compound	space group	theory	remark	E_form [eV per atom]	lab value
TaNbC2	R3m	HSE06	doubtful: it includes the strain energy of another functional's geometry	-0.67	-
La4Te3S5	P2	r²SCAN	-	-1.91	-
CaYLuO4	Cmc21	r²SCAN	-	-3.67	-
WNi2Si3	Pmc21	WC	doubtful: it includes the strain energy of another functional's geometry	-0.46	-
ZrTa2Ge6	C222	optB86b-vdW	doubtful: it includes the strain energy of another functional's geometry	-0.37	-
Nb2V2N5	Cm	AM05	doubtful: it includes the strain energy of another functional's geometry	-1.29	-
B4CO4	I-4	HSE06	-	-1.79	-
Cr2CuN	Pmmn	r²SCAN-L	doubtful: it includes the strain energy of another functional's geometry	-0.09	-
γ-Si3N4	-	PBEsol	-	-1.14	formation enthalpy -776 kJ/mol (powder, oxide melt drop solution calorimetry)
MgFe4Rh5	P4/mmm	PBEsol	-	-0.08	-
Cd3HgSe4	Pmn21	HSE06	-	-0.65	-
Hf3TiS3Se5	Pm	HSE06+D3(BJ)	doubtful: it includes the strain energy of another functional's geometry	-1.58	-
Mn3Fe5	R-3m	PBEsol	not the ground state; doubtful	0.04	-
VCoSi	R-3m	r²SCAN+rVV10	doubtful: it includes the strain energy of another functional's geometry	-0.16	-
La5PtZn4	P4/mmm	PET-OMAD-S (machine-learned potential)	-	-0.52	-
CaHfBr6	Pmma	SevenNet-0+D3(BJ) (machine-learned potential)	-	-1.81	-